First-principles data

BaAg2O4 (I41/a) by r2SCAN+U -> bulk modulus K 97 GPa
monoclinic Te3 Zr2 (#12) by r2SCAN -> bulk modulus K 52 GPa
CaHfN2 (R-3m) by r2SCAN -> bulk modulus K 181 GPa
CaHf2P3 (P-3m1) by r2SCAN -> bulk modulus K 106 GPa
ZrSnGe (Cmcm) by r2SCAN -> bulk modulus K 104 GPa
NaGdTiO4 (Pbcm) by r2SCAN+U -> bulk modulus K 117 GPa
Fe8Co3 (C2/m) by r2SCAN -> bulk modulus K 196 GPa
rhombohedral N1 O1 Ti2 (#166) by r2SCAN -> bulk modulus K 252 GPa
orthorhombic Au1 Bi1 Na2 (#63) by r2SCAN -> bulk modulus K 26 GPa
rock-salt yttrium monotelluride by PBEsol -> bulk modulus K 69 GPa; vs experimental value: bulk modulus = 67 GPa (powder, high-pressure energy-dispersive XRD)
wurtsalt ZnZrN2 (#156) by r2SCAN+rVV10 -> bulk modulus K 197 GPa
CaV4O6 (Cmcm) by r2SCAN -> bulk modulus K 177 GPa
orthorhombic Fe3 Ga3 Mn2 (#47) by r2SCAN -> bulk modulus K 114 GPa
MgP4 (P21/c) by r2SCAN+rVV10 -> bulk modulus K 66 GPa
CaRu2Si2 (I4/mmm) by r2SCAN -> bulk modulus K 125 GPa
SrV4O10 (P-1) by r2SCAN -> bulk modulus K 102 GPa